1. TiBr2I2 (Cmmm, #65): CAM-B3LYP calculated energy band gap 4.01 eV
2. Zr3TiO8 (P-43m, #215), external pressure of 5 GPa: evGW@r2SCAN calculated minimum direct band gap 6.231 eV
3. RuNi2Pt2Pd (P4/mmm): PBEsol+SOC D(E) averaged from about 0.2 eV below to about 0.2 eV above E_F 1.502 states/eV per atom, maximum local spin moment 0.514 μB, max. abs. orbital moment on a single atom 0.060 μB
4. U3O8 (Cmmm, #65), input structure: Cmmm, No. 65: DFT-r2SCAN heat of formation -3.43 eV per atom; vs measured: U3O8 (Amm2): formation enthalpy = -3536 kJ/mol (298 K, combustion calorimetry)
5. Mg2MnWO6 (P21/c, #14), FM state: GAM magnetization M 0.50 μB per atom
6. Ta3N5 (Cmcm), +6.75% shear strain between [001] and [010]: DFT-r2SCAN effective mass of electrons 0.50 m_0
7. Ga2Al3AsSb4 (Cm, #8), uniaxially strained by +1% along [010]: PET-OMat-S (machine-learned potential) cell volume per atom 29.0 Å³ per atom
8. Mg4CdS3Se2 (R3m, #160): DFT-r2SCAN heat of formation -1.39 eV per atom
9. LaPdPtGe2 (F222, #22), I-4m2 site ordering: DFT-PBEsol calculated energy band gap 0.00 eV
10. orthorhombic CsPbBr3: DD-r2SCANH calculated minimum direct band gap 4.787 eV
11. Fe2CuAlC (P4/mmm, #123): PET-OMat-S (machine-learned potential) Voigt–Reuss–Hill shear modulus 85.45 GPa, aggregate Young's modulus Y (VRH) 223.0 GPa, second-order elastic constant C11 392.4 GPa, second-order elastic constant C12 115.2 GPa, second-order elastic constant C13 90.32 GPa, second-order elastic constant C33 343.6 GPa
12. CaCoAgSi2 (I-4m2): DFT-r2SCAN transverse wave speed c_T in a polycrystalline solid 3.445 km s⁻¹, θ_D from elastic constants 441.5 K
13. MnNi2Li (Fm-3m, #225): PBEsol+DMFT max. long-lived d moment (PM state) 3.412 μB, instantaneous d-shell moment (maximum over sites) 3.582 μB
14. ThSnTe3 (P21/m): DFT-HSE06 heat of formation -0.97 eV per atom
15. C10H14O4Pt (P-1, #2), external pressure of 4 GPa: HSE06+D3(BJ) (remark: doubtful) hole effective mass (harmonic mean over directions) 1.272 m_0
16. Ti4SnSiC2 (P-6m2, #187), uniaxially strained by -0.5% along [11-20]: v2-sregTM D(E) averaged from about 0.2 eV below to about 0.2 eV above E_F 0.407 states/eV per atom
17. SiO2 (P6322, #182): SCAN calculated minimum direct band gap 6.111 eV; vs measured: SiO2 (P42/mnm): optical gap = 8.75 eV (single crystal, 290 K, optical absorption threshold)
18. Rb3N (Pm-3m, #221): DFT-PBEsol second-order elastic constant C44 3.29 GPa, isotropic Poisson ratio (VRH) 0.364, aggregate compressional wave velocity V_P 2.369 km s⁻¹, transverse wave speed c_T in a polycrystalline solid 1.094 km s⁻¹, θ_D from elastic constants 100.1 K
19. Sc3CoGa3Ge2 (P-62m, #189), uniaxially strained by +1.5% along [1-100]: DFT (LDA) D(E) averaged from about 0.2 eV below to about 0.2 eV above E_F 0.338 states/eV per atom
20. TiCoGe (P-62m, #189), uniaxially strained by +1.6% along [0001]: DFT-r2SCAN calculated energy band gap 0.00 eV
21. In2SSe2 (Cc, #9): PET-OMat-S (machine-learned potential) cell volume per atom 30.4 Å³ per atom
22. Cu5Cd2Al (I4/mmm): vdW-DF3-opt2 cell volume per atom 14.0 Å³ per atom
23. Fe5Pt4Ni (Pmmm), +3.6% biaxial strain in the (001) plane: DFT-PBEsol magnetization M 1.64 μB per atom
24. TaCu (Pm-3m, #221): MS2 (remark: doubtful) mean Fermi speed 3.644 10⁵ m/s
25. Zr2SiC (P63/mmc), -0.5% biaxial strain in the (0001) plane: AM05 calculated energy band gap 0.00 eV
26. Au9Li (Pmmm): PET-MAD-S 1.6 (machine-learned potential) cell volume per atom 17.4 Å³ per atom
27. PrPd2In (Fm-3m, #225): DFT-r2SCAN (remark: doubtful: the run may have ended in a false, metastable or unconverged electronic or spin state) heat of formation -0.55 eV per atom
28. GaAl5SbAs5 (Pmm2, #25): B1WC calculated minimum direct band gap 1.754 eV
29. K3Tl2AuO2Te (P-4m2, #115): DFT-PBEsol lowest ω_opt(Γ) (< 0 if imaginary) -115.1 cm^-1
30. SrCu3Si4O12 (Im-3, #204): DFT-PBEsol cell volume per atom 8.6 Å³ per atom
31. ZrWO4 (I41/amd, #141): SevenNet-0 (machine-learned potential) bulk elastic modulus 192 GPa
32. BaBi2ZrO6 (R3): MACE-MPA-0+D3(BJ) (machine-learned potential) lowest ω_opt(Γ) (< 0 if imaginary) 87.02 cm^-1